DFT results

r²SCAN+U run on Li2NiF4 (space group Imma) finished: maximum local moment m_max = 1.74 μB, magnetisation μ0M = 0.00 T, magnetic energy difference ΔE = E_other − EFM (lowest-energy other order) = -1 meV per magnetic atom
r²SCAN run on SrMgPd (space group P4/nmm) finished: theoretical bandgap = 0.0 eV
a learned potential, harmonic, on a structure that the potential relaxed and DFT didn't run on Na2Sn2O3 (space group P1), element: Na finished: lowest zone-center optical phonon frequency (MLIP, imaginary shown as negative) = 106 cm-1, ω_max(Γ) (MLIP, no LO-TO splitting) = 643 cm-1, lowest vibrational wavenumber among modes that double the unit cell (machine-learned force field, negative when imaginary) = 27 cm-1, most negative phonon frequency (MLIP, 0 if no imaginary modes) = 0 cm-1, maximum phonon frequency (machine-learning potential) = 714 cm-1, ⟨ωph⟩ (ML potential) = 253 cm-1
r²SCAN run on NaTl6 (space group P-6m2) finished: cell volume per atom = 31 Å3/atom
r²SCAN+rVV10 run on LiBeP (space group P63mc) finished: cell volume per atom = 12 Å3/atom; vs experiment: LiBeP (P4/nmm): volume = 13.15 Å³/atom (diffraction)
r²SCAN, from the Fermi surface run on NiBi6Br (space group Cm) finished: mean plasma frequency = 2.14 eV
r²SCAN run on PbAl2O4 (space group Ama2) finished: electronic dielectric constant = 3.46, min ω_opt(Γ) = 52 cm-1, highest optical phonon frequency for q → 0 including the nonanalytic term = 949 cm-1
r²SCAN+rVV10 run on KP (space group P212121) finished: cell volume per atom = 27 Å3/atom; vs experiment: volume = 27.59 Å³/atom (diffraction)
r²SCAN run on Tl2FeIF4 (space group P21/c) (remark: or more) finished: largest principal value of the conduction-band effective mass tensor = 50 m_e
an independent-particle absorption spectrum (r²SCAN+rVV10, shifted to HSE06's gap) run on CsZnPO4 (space group Pnma) finished: birefringence at 589 nm = 0.013, index of refraction at 589 nm = 1.63, theoretical optical absorption edge minus bandgap = 0.79 eV
GGA-PBE run on CaNb2As2P (space group P-3m1) finished: formation enthalpy = -0.8 eV per atom
PET-MAD scaled to r²SCAN, in a cluster expansion on structures that the potential relaxed and DFT didn't run on Na2Sr2Hg (space group I4/mmm), pair: Na Sr finished: order–disorder temperature TOD from a cluster expansion fitted to ML-potential energies and scaled to DFT = 2350 K, degree of antisite disorder at T = 1000 K from an ML-potential cluster expansion rescaled to DFT = 2.4 %, ordering energy from an MLIP-based cluster expansion, scaled to DFT = 109 meV atom⁻¹
PBEsol, for the best-conducting or the mean polarisation run on LiMgHg5 (space group P4/mmm), wavelength: 250, thickness: 10 finished: energy of the first plasmon for the polarisation of highest conductivity or averaged over polarisations = 8.49 eV
r²SCAN+rVV10 run on LiSi7S (space group P-3m1) finished: minimum directional electron effective mass = 0.25 m_e, largest principal value of the conduction-band effective mass tensor = 13.79 m_e, electron density-of-states effective mass = 2.11 m_e, vertical energy gap from the conduction band edge to the next band up = 0.19 eV, smallest vertical gap to the next band up among states near the conduction band edge = 0.14 eV, energy of the lowest opposite-spin conduction state above the conduction band minimum = 0.00 eV
r²SCAN run on Ti3Al (space group P63/mmc) finished: ρ_calc = 4.28 g/cc, signed distance to the hull of all other phases (positive above) = -41 meV atom⁻¹, cohesive energy of the solid = 4.71 eV per atom, D(EF) = 0.53 per eV per atom; vs experiment: density = 4.2 g/cm³
r²SCAN run on V2ReSi6 (space group C222) finished: formation enthalpy = -0.4 eV per atom
r²SCAN run on NaLi3SiO4 (space group P42/m) finished: ρ_calc = 2.45 g/cc, cohesive energy of the solid = 4.93 eV per atom
r²SCAN+rVV10 run on Cd3PI3 (space group P-3m1) finished: ρ_calc = 5.54 g/cc, signed distance to the hull of all other phases (positive above) = 51 meV atom⁻¹, cohesive energy of the solid = 2.16 eV per atom
r²SCAN run on spinel CdAl2O4 finished: net spin moment = 0.0 μ_B/atom
r²SCAN+rVV10 run on NiAsP (space group Pmn21) finished: cell volume per atom = 15 Å3/atom
r²SCAN+rVV10 run on AgO (space group Fm-3m) finished: net spin moment = 0.0 μ_B/atom
isotropic Eliashberg theory in PBEsol run on Cu3Au-type LiAu3 finished: superconducting Tc within the isotropic approximation to Eliashberg theory = 0.0 K
r²SCAN run on CaMgSn2O6 (space group R3) finished: largest principal effective mass of holes = 7.30 m_e, splitting between the top two valence bands at the VBM = 0.20 eV, smallest vertical gap to the next band up among states near the conduction band edge = 3.38 eV, smallest separation ΔE_min to the next band for near-edge hole states = 0.02 eV, energy of the lowest opposite-spin conduction state above the conduction band minimum = 0.00 eV, depth of the highest opposite-spin valence state below the valence band maximum = 0.00 eV
r²SCAN run on CaPdSi3 (space group Cmm2) finished: cell volume per atom = 19 Å3/atom